First-principles data

AgSr (space group Pm3̄m) / DFT (r2SCAN) / V/N 29.6 Å³/atom; vs lab value: AgSr (Pnma): volume 31.59 Å³/atom (diffraction)
gamma-sodium ferrite / r²SCAN+U / maximum altermagnetic splitting ΔE_max 0.26 eV / average AM spin splitting 0.026 eV / stabilization energy of the best altermagnetic state over the best non-altermagnetic state 64.8 meV per magnetic atom